Calculated properties

| Crystal | Symmetry | System | Functional | Remark | Result | expt. |
|---|---|---|---|---|---|---|
| Ni$_4$GeSi$_3$ | R3 | (0001) biaxial strain, ε = +0.5% | r²SCAN | - | density of states within about 0.2 eV of the Fermi energy 0.332 states/eV per atom | - |
| HfSiS | P4/nmm | - | GGA-PBE | doubtful: it includes the strain energy of another functional's geometry | enthalpy of formation -1.14 eV per atom | - |
| tungsten disulfide | P6$_3$/mmc | (0001) biaxial strain, ε = +3% | PBE+D3(BJ) | - | V/N 18.3 A^3/atom | unstrained WS2 (P63/mmc): volume 17.68 Å³/atom (diffraction) |
| low quartz (silica) | - | at p = 3 GPa | rigid-ion Morse (force field) | - | V/N 11.9 A^3/atom | SiO2 (P3221) at ambient pressure: volume 12.58 Å³/atom (298 K, diffraction) |
| ZnSnO3 | R3c | +3% biaxial strain in the (0001) plane, other dimensions held | rigid-ion Morse (force field) | - | energy difference ΔE with respect to the unstrained lattice 24.15 meV atom⁻¹; average in-plane stress (tensile positive) 10.88 GPa | - |
| ScP$_2$S$_4$Cl | P4/mmm | - | PET-MAD-S 1.6 (machine-learned potential) | - | V/N 23.1 A^3/atom | - |
| Sc$_2$TeSe | R$\bar{3}$m | - | r²SCAN | doubtful | Fermi-surface average of v$_F$ 3.525 10⁵ m/s | - |
| CoPtCu | P3m1 | +0.8% biaxial strain in the (0001) plane | EAM (force field) | - | V/N 12.5 A^3/atom | - |
| HfGe2SiO8 | P3 | +2.4% biaxial strain in the (0001) plane | GGA-PBE | - | V/N 20.7 A^3/atom | - |
| Co3Ni3Cd2C2 | P4mm | - | GGA-PBE | - | density of states within about 0.2 eV of the Fermi energy 0.748 states/eV per atom; spin polarisation near the Fermi level 7.39 %; highest spin magnetic moment among all atomic sites 0.224 Bohr magnetons; energy relative to the Pmmm ordering 5.085 meV atom⁻¹ | - |
| GaScAl$_2$O$_6$ | R3 | (0001) biaxial strain, ε = -2.25% | GGA-PBEsol | doubtful | hole effective mass (harmonic mean over directions) 1.655 m_0 | - |
| Fe$_3$Co$_5$ | Pm | - | EAM (force field) | doubtful | bulk modulus B 191 GPa | - |